Compound, Symmetry, Functional, "B_R (300 K, r2SCAN) [GPa]", experiment
monoclinic HfO2, "P21/c, monoclinic", "r2SCAN, Reuss's bound at 300 K", 203.2, bulk modulus 195 GPa (X-ray diffraction under pressure)
SrZn2O3, "Cmc21, orthorhombic", "r2SCAN, Reuss's bound at 300 K", 109.9, -
Ti2Ge, P-62m, "r2SCAN+rVV10, Reuss's bound at 300 K", 137.5, -
Cr3B4, Immm, "r2SCAN, Reuss's bound at 300 K", 204.0, -
CrGeO4, "Cmmm, orthorhombic", "r2SCAN, Reuss's bound at 300 K", 227.2, -
Ag2GeS3, "P21/c, monoclinic", "r2SCAN, Reuss's bound at 300 K", 33.9, -
wurtzite-derived MgGeN2, -, "r2SCAN, Reuss's bound at 300 K", 156.9, -
Cu8Ge, "I4/mmm, tetragonal", "r2SCAN, Reuss's bound at 300 K", 143.7, -
Sc4Sb3Te, "Pm-3m, cubic", "r2SCAN+rVV10, Reuss's bound at 300 K", 69.7, -
Ca2Pd3O8, C2/m, "r2SCAN, Reuss's bound at 300 K", 122.7, -
Y2Ni7, R-3m, "r2SCAN, Reuss's bound at 300 K", 142.6, -
PbBi2Te4, "R-3m, rhombohedral", "r2SCAN+rVV10, Reuss's bound at 300 K", 26.8, "bulk modulus 41.5 GPa (powder, synchrotron X-ray diffraction in a diamond anvil cell)"
zinc-blende BeSe, "F-43m, cubic", "r2SCAN, Reuss's bound at 300 K", 76.7, bulk modulus 92 GPa (zincblende)
MgPt5P, "P4/mmm, tetragonal", "r2SCAN, Reuss's bound at 300 K", 207.4, -
YB4, "P4/mbm, tetragonal", "r2SCAN, Reuss's bound at 300 K", 175.7, "bulk modulus 185 GPa (powder, high-pressure X-ray diffraction)"
ordered ScSe0.75S0.25, "Cmmm, orthorhombic", "r2SCAN, Reuss's bound at 300 K", 86.0, -
ordered HfGe0.25Si0.75, "P21/m, monoclinic", "r2SCAN, Reuss's bound at 300 K", 148.3, -
FeCo2Sn3, Pmma, "r2SCAN, Reuss's bound at 300 K", 91.8, -
Zr6Fe16Si7, "I4/mmm, tetragonal", "r2SCAN, Reuss's bound at 300 K", 138.8, -
MgZn3Se4, P-43m, "r2SCAN, Reuss's bound at 300 K", 58.9, -
alpha-SrTa2O6, -, "r2SCAN, Reuss's bound at 300 K", 131.0, -
ordered Zr0.5Ti2.5N2, "C2/m, monoclinic", "r2SCAN, Reuss's bound at 300 K", 203.5, -
Hf3RhO, "Cmcm, orthorhombic", "r2SCAN, Reuss's bound at 300 K", 174.0, -
ThCu2Si2, "I4/mmm, tetragonal", "r2SCAN, Reuss's bound at 300 K", 131.2, -
Y2ReC2, "Pnma, orthorhombic", "r2SCAN, Reuss's bound at 300 K", 124.1, -
Sc5N4, "R-3m, rhombohedral", "r2SCAN, Reuss's bound at 300 K", 146.9, -
zinc-blende GaAs, F-43m, "r2SCAN, Reuss's bound at 300 K", 70.4, bulk modulus 75 GPa (cubic)
L12 YAl3, Pm-3m, "r2SCAN, Reuss's bound at 300 K", 77.5, -
WC-type VN, -, "r2SCAN, Reuss's bound at 300 K", 341.5, "VN (Fm-3m): bulk modulus 268 GPa (single crystal, film, Voigt-Reuss-Hill average of measured single-crystal elastic constants)"
LiTa3O8, P21/c, "r2SCAN, Reuss's bound at 300 K", 112.9, -
Zr2TcCo, "Fm-3m, cubic", "r2SCAN, Reuss's bound at 300 K", 153.5, -
ScHf2N3, Immm, "r2SCAN, Reuss's bound at 300 K", 250.2, -